compound; space group; system; theory; result; experimental value
cubic PtPdSi; F4̄3m; -; DFT (LDA); "density of states within about 0.2 eV of the Fermi level 0.444 states/eV per atom; mean Fermi velocity 6.399 10⁵ m/s"; -
rhombohedral ZnTlAlO₄; R3m; -; DFT-PBE; bulk modulus 148 GPa; -
cubic SrTiO3; Pm-3m; -2% uniaxial strain along [110]; PET-MAD-S 1.6 (machine-learned potential); volume 11.8 Å³ per atom; unstrained SrTiO3 (Pm-3m): volume 11.85 Å³/atom (diffraction)
LiNi3Cu3Ge; Amm2; -; DFT-r2SCAN; volume 11.3 Å³ per atom; -